Simulation summary

Compound & Space group & experimental value & Method & Remark & Result \\
\hline
In4Se3 & #58 & longitudinal speed of sound 3.15 km/s (polycrystal, ultrasonic measurement), transverse speed of sound 1.81 km/s (polycrystal, ultrasonic measurement), Debye temperature 198 K (from elastic constants, ultrasonic pulse-echo) & MS2 & - & longitudinal sound velocity 3.05 km/s; shear wave velocity 1.70 km/s; Debye temp. 185 K \\
haydeeite (Cu3Mg(OH)6Cl2) & - & a = 6.273, c = 5.747 Å (293 K, diffraction) & GGA-PBEsol & - & lattice parameter a 6.205 angstrom; cell length c 5.698 angstrom \\
Li3BO3 & P21/c & - & revPBE & of the electrons alone, at long wavelengths & refractive index n 1.61; optical birefringence 0.0820 \\
MnPt & P4/mmm & ordered moment 4.3 μB (for Mn, neutron diffraction) & GGA-PBE & - & spin moment of manganese 3.68 μ_B \\